Computed values

## zinc-blende AlAs, -2% uniaxial strain parallel to [111]
MACE-MPA-0 (machine-learned potential) results
volume: 23 Å³ per atom
lab value: unstrained AlAs (F-43m): volume = 22.67 Å³/atom (diffraction)

## B4 ZnO, -1.6% uniaxial strain parallel to [1-100]
r²SCAN+D3(BJ)-ATM results
volume: 12 Å³ per atom
lab value: unstrained ZnO (P63mc): volume = 11.90 Å³/atom (293 K, diffraction)

## PbAlO2 [P63/mmc]
PBE results
volume: 20 Å³ per atom

## ordered Sb2Se0.5Te2.5 [P1]
r²SCAN+D3(BJ) results
volume: 32 Å³ per atom

## ordered Sc0.5In0.5N [C2/m], -1.6% (001) biaxial strain
PBEsol results
volume: 12 Å³ per atom

## ordered Sc0.75In0.25N [R-3m], -1.5% uniaxial strain parallel to [0001]
PET-MAD-S 1.6 (machine-learned potential) results
volume: 11 Å³ per atom

## ReMo2WS8 [Pmm2], +2% uniaxial strain parallel to [100]
GFN1-xTB (tight binding) results
remark: doubtful: it relaxed to a cell whose proportions differ from the given one's by over 8%
volume: 18 Å³ per atom

## Mo2VSi6 [Fmmm]
PBE results
volume: 13 Å³ per atom

## AlGaPSb [R3m], +3% (10-10) biaxial strain
PBE results
volume: 26 Å³ per atom

## ordered CdS0.5Se0.5 [P3m1], P3m1 configuration, 33% heteroatomic pairs
MACE-MPA-0 (machine-learned potential) results
volume: 28 Å³ per atom

## Cu2AgCo2 [R-3m]
EAM (force field) results
volume: 13 Å³ per atom

## ZnSiN2 [P3m1], at p = 6 GPa
MACE-MPA-0 (machine-learned potential) results
volume: 10 Å³ per atom